Computed values

[PBE+D3(BJ)] AlGaLi2O4(010) surface (C2/m, no. 12), t_film = 7.1 Å: ionisation energy = 5.78 eV
[rev-vdW-DF2] Ge4S2SeTe (Cm), sheet, 1 layer (remark: doubtful): electron affinity = 3.80 eV
[PBE+D3(BJ)] Pt3SSe5 (Cm, no. 8), 2D sheet, 2 monolayers (remark: doubtful): ionisation energy = 4.75 eV
[optB86b-vdW] B2 iron monoaluminide: N(E) within ~0.2 eV of EF = 1.128 states/eV per atom, Fermi velocity averaged over the Fermi surface = 3.055 10⁵ m/s, spin polarization around the Fermi energy = -73.72 %, largest local spin magnetic moment μ_spin = 0.739 μ_B [experimental value: ordered moment 0 μB (for Fe)]